K2AgF4 (Cmce): theory against experiment

Curie temperature
- calculated, DFT-r2SCAN: 83 K
- experiment: 26 K
- experiment: 13.4 K (α, layered perovskite)

Volume
- calculated, DFT-r2SCAN: 17.58 Å³/atom
- calculated, DFT-PBE: 18.51 Å³/atom
- experiment: 17.95 Å³/atom (200 K, diffraction)

Curie-Weiss temperature
- calculated, DFT-r2SCAN: 336 K
- experiment: 26 K (α, layered perovskite)